Simulation summary

compound  space group  case  theory  remark  result  experiment
Ba2CaTaO6(010) surface  #12  5.9 Å film  DFT-PBEsol  -  DOS near EF (about ±0.2 eV) 0.968 states/eV per atom  -
RhPt2Al4  R-3m  (0001) surface, 13.7 Å film  DFT-r2SCAN  -  DOS near EF (about ±0.2 eV) 0.122 states/eV per atom  -
MgZr4Rh5  P4/mmm  -  DFT-r2SCAN  -  DOS near EF (about ±0.2 eV) 0.786 states/eV per atom  -
AsP  #10  -  rVV10  -  DOS near EF (about ±0.2 eV) 0.161 states/eV per atom  -
Ba4TeI4  C2/m  (010) surface, 9.7 Å film  WC  -  DOS near EF (about ±0.2 eV) 0.545 states/eV per atom  -
PdZn5(010) surface  #65  11.5 Å film  AM05  doubtful  DOS near EF (about ±0.2 eV) 0.256 states/eV per atom  -
Mg5Rh4In  P4/mmm  (110) surface, 6.6 Å film  HISS  doubtful  DOS near EF (about ±0.2 eV) 0.464 states/eV per atom  -
Zr2CoSi  #26  -  DFT-r2SCAN  -  DOS near EF (about ±0.2 eV) 0.902 states/eV per atom  -
Ca2VIr3(10-10) surface  #194  4.7 Å film  DFT-PBEsol  -  DOS near EF (about ±0.2 eV) 0.978 states/eV per atom  -
Ca3PdAl3Ge2(10-10) surface  #189  6.0 Å film  r2SCAN+SOC  doubtful  DOS near EF (about ±0.2 eV) 0.926 states/eV per atom  -
La3ZnAl3Si2(10-10) surface  #189  6.2 Å film  HISS  -  DOS near EF (about ±0.2 eV) 0.301 states/eV per atom  -
Ir3Co  I4/mmm  (100) surface, 5.6 Å film  DFT-r2SCAN  doubtful  DOS near EF (about ±0.2 eV) 1.050 states/eV per atom  -
Ba6CaMg(100) surface  #139  15.9 Å film  DFT (LDA)  -  DOS near EF (about ±0.2 eV) 1.152 states/eV per atom  -
MgPd2  Pnma  (100) surface, 10.9 Å film  DFT-PBEsol  -  DOS near EF (about ±0.2 eV) 0.479 states/eV per atom  -
rock-salt CeSb  -  -  HISS  -  DOS near EF (about ±0.2 eV) 0.081 states/eV per atom; spin polarization around the Fermi energy 4.91 %; highest spin moment of any atom 0.993 Bohr magnetons  ordered moment 2 μB (magnetically ordered phases, for Ce, quoted from earlier experiments)
CaMg5Cu2(010) surface  #71  8.2 Å film  DFT-PBEsol  doubtful  DOS near EF (about ±0.2 eV) 0.553 states/eV per atom  -